Ge1 Si1 (P$\bar{6}$m2, no. 187), +0.75% biaxial strain parallel to (10$\bar{1}$0)
functional: evGW0@r2SCAN
calculated smallest direct gap: 1.413 eV

coesite (SiO2) (C2/c), -0.8% biaxial strain in the (010) plane
functional: G0W0+BSE
refractive index at 589 nm with excitons: 1.603
experiment: unstrained SiO2 (coesite, monoclinic, C2/c): refractive index 1.599 (at 589 nm)

As1 Te1 U1 (P4/nmm, no. 129)
functional: r2SCAN meta-GGA
elastic constant C13: 49.16 GPa
elastic constant C33: 90.17 GPa
elastic constant C44: 43.90 GPa
largest spin moment on one atom: 2.500 μB
Poisson's ratio (Hill average): 0.261
longitudinal speed of sound in a polycrystal: 3.627 km/s
experiment: As1 Te1 U1 (I4/mmm): ordered moment 1.59 μB (for U, 4.2 K, neutron powder diffraction)

SnV4CGe4 (I-4m2)
functional: DFT (PBEsol)
volume: 19.6 Å³ per atom

Al2 Se3 (I4$_1$md, no. 109)
functional: mBEEF
electron effective mass: 0.44 electron masses

Pb3 S1 Te3 Zn1 (R3m, no. 160)
functional: r2SCAN meta-GGA
volume: 38.3 Å³ per atom

Ge1 Si1 Ta1 W2 (Pmc2$_1$, no. 26)
functional: PET-MAD-S 1.6 (machine-learned potential)
volume: 15.3 Å³ per atom

Ge1 Mn2 Sn1 (I4mm, no. 107), +1% biaxial strain parallel to (001)
functional: rev-vdW-DF2
density of states within about 0.2 eV of the Fermi level: 0.725 states/eV per atom
mean Fermi velocity: 1.332 10⁵ m/s

Ca1 Mg2 Mn1 Se4 (Fmmm, no. 69)
functional: HSE06 hybrid DFT
volume: 21.9 Å³ per atom

Ti4 W5 (I4/mmm, no. 139)
functional: DFT-LDA
density of states within about 0.2 eV of the Fermi level: 1.266 states/eV per atom

SmZn2Ge2 (I4/mmm), on the lattice of SmAg2Ge2
functional: PBEsol+SOC
density of states within about 0.2 eV of the Fermi level: 1.981 states/eV per atom
largest spin moment on one atom: 5.473 μB
largest orbital moment on one atom, in size: 1.713 μB

anatase TiO$_2$, +2% biaxial strain parallel to (001)
functional: r2SCAN meta-GGA
volume: 11.6 Å³ per atom
experiment: unstrained TiO2 (I41/amd): volume 11.36 Å³/atom (diffraction)

Ti2InN (P63/mmc), -0.8% biaxial strain in the (10-10) plane
functional: r2SCAN meta-GGA
volume: 14.2 Å³ per atom

C1 K1 N1 (Pmmn, no. 59)
functional: DD-r2SCANH
calculated band gap: 10.05 eV

Se2 Y1 (Immm, no. 71)
functional: r2SCAN meta-GGA
density: 5.294 g/cm³
mean distance to the nearest neighbour: 2.659 Å
lattice constant a: 4.085 Å
lattice constant b: 5.678 Å
lattice constant c: 13.35 Å
mean distance from the Y site to its 6 nearest neighbours: 2.945 Å

Ba2 Se3 Sr2 Te1 (Pmmm, no. 47), +1% biaxial strain parallel to (001)
functional: SevenNet-0 (machine-learned potential)
energy relative to the unstrained cell: 1.516 meV/atom
mean in-plane stress, positive in tension: 0.665 GPa

C$_7$H$_5$IO$_2$ (P2$_1$, no. 4)
functional: r2SCAN+rVV10
volume: 11.5 Å³ per atom
experiment: volume 11.98 Å³/atom (153 K, diffraction)

Cr (Im-3m), +6.75% shear strain between [001] and [110]
functional: PET-MAD-S 1.6 (machine-learned potential)
energy relative to the unstrained cell: 16.17 meV/atom
shear stress: 6.750 GPa

Ag1 In4 Ta5 (P4/mmm, no. 123), with the lattice vectors of Hf$_5$AgIn$_4$
functional: DFT-LDA
density of states within about 0.2 eV of the Fermi level: 0.628 states/eV per atom

Br1 Rh1 Te1 (P3m1, no. 156)
functional: BEEF-vdW
volume: 27.9 Å³ per atom

Ag1 Cu3 Se2 (C2/m, no. 12)
functional: HSE06 hybrid DFT
calculated band gap: 0.00 eV

rhombohedral graphite (C), -0.5% uniaxial deformation along [11$\bar{2}$0]
functional: rev-vdW-DF2
energy relative to the unstrained cell: 0.731 meV/atom
uniaxial stress, positive in tension: -5.167 GPa

AgCu2O4 (Imma), -1.5% biaxial strain in the (010) plane, other dimensions held
functional: r2SCAN meta-GGA
mean distance to the nearest neighbour: 1.872 Å
shortest distance from Cu to its first shell of neighbours: 1.847 Å
longest distance from Cu to its first shell of neighbours: 1.853 Å

C6H16Al2Cl4N2 (P-1), at 1 GPa
functional: DSH
calculated band gap: 9.20 eV

Se4 Sn1 Zn2 (I$\bar{4}$, no. 82)
functional: GW (G0W0@HSE06)
calculated smallest direct gap: 2.213 eV

Br1 Cl4 In1 K4 (Cm, no. 8), +2.4% biaxial strain parallel to (001)
functional: B3PW91
calculated band gap: 4.57 eV

MgCdSe2 (P-6m2)
functional: r2SCAN meta-GGA
lattice constant a: 4.561 Å
lattice constant c: 5.823 Å
density: 4.665 g/cm³
mean distance to the nearest neighbour: 2.633 Å
shortest distance from Cd to another atom: 2.633 Å

As1 C2 Se1 Y4 (P2/m, no. 10)
functional: DFT (PBEsol)
elastic Debye temperature: 389.5 K

B4 Co2 Cr1 (Immm, no. 71)
functional: DFT (PBEsol)
lowest optical phonon at the zone centre (negative if imaginary): 192.9 cm⁻¹

Nb1 Si4 Ti1 (F222, no. 22), -1.2% uniaxial deformation along [010]
functional: SCAN
density of states within about 0.2 eV of the Fermi level: 0.243 states/eV per atom

Al1 Co2 Nb2 (Immm, no. 71)
functional: HSE06 hybrid DFT
density of states within about 0.2 eV of the Fermi level: 0.627 states/eV per atom
shear modulus (Hill average): 40.90 GPa
Young's modulus (Hill average): 115.2 GPa
Poisson's ratio (Hill average): 0.408
longitudinal speed of sound in a polycrystal: 5.797 km/s
transverse speed of sound in a polycrystal: 2.288 km/s

Al2 Bi1 Ir1 O8 (Cmmm, no. 65)
functional: HSE06 hybrid DFT
magnetic moment: 0.17 μB per atom